DFT results

B1 InAs / PBE / volume per atom: 23.8 Å3/atom; vs observed: InAs (F-43m): volume = 27.79 Å³/atom (diffraction)
delta-WN (space group P-6m2) / SevenNet-l3i5 (machine-learned potential) (remark: without LO-TO splitting) / top zone-centre optical mode: 260 cm^-1
CO2 (space group C2/c) / SevenNet-0 (machine-learned potential) / volume per atom: 7.9 Å3/atom; vs observed: CO2 (Pa-3): volume = 14.82 Å³/atom (150 K, diffraction)
ZrTaNbN3 (space group Imm2), +1.2% biaxial strain in the (001) plane / r2SCAN / DOS near E_F (about ±0.2 eV): 0.369 states/eV per atom / E_strain: 4.818 meV per atom / average of the two in-plane principal stresses (tension taken as positive): 5.801 GPa
K2CrMnF8 (space group P21/c) / PBE+U / ΔE_f: -3.04 eV atom⁻¹
GaAlN2 (space group P3m1), -1% biaxial strain in the (0001) plane / PET-OMat-S (machine-learned potential) / E_strain: 3.066 meV per atom / average of the two in-plane principal stresses (tension taken as positive): -4.474 GPa
ordered Sn0.75Ge0.25Te (space group R3m), +2.4% biaxial strain in the (10-10) plane / PBEsol / volume per atom: 30.8 Å3/atom
PbCd3S2Se2 (space group Cm), +2% biaxial strain in the (100) plane / PBEsol / calculated E_g: 0.29 eV